Computed values

Crystal; Symmetry; Theory; Energy of formation [eV per atom]; lab value
NiPdO4; P21/c; r2SCAN+rVV10; -0.67; -
PdO2; Pnnm; r2SCAN; -0.45; -
Ni3Sn-type UPt3; -; r2SCAN; -0.88; -
Ba3Ta2O7; I4/mmm; r2SCAN; -3.09; -
BaYS2; R-3m; r2SCAN; -2.33; -
alpha-CsCl; Pm-3m; r2SCAN; -2.25; formation enthalpy = -2.296 eV/atom (298.15 K, evaluated thermochemical data)
Pd3SnH; Pm-3m; r2SCAN+rVV10; -0.40; -
PtRhO2N; P21/c; r2SCAN; -0.27; -
LuCo2Si2; I4/mmm; r2SCAN; -0.75; -
Ba5B3CN5; I4mm; r2SCAN; -0.98; -
Pt6In4B; R-3m; r2SCAN; -0.53; -
SrPtBe; P63/mmc; r2SCAN; -0.66; -
ZnBe2S3; Imm2; r2SCAN; -1.12; -
perovskite KZnF3; -; r2SCAN+rVV10; -2.88; -
Rb3YF6; P21/c; r2SCAN; -3.56; -
MgRh6As4; P-6m2; r2SCAN; -0.58; -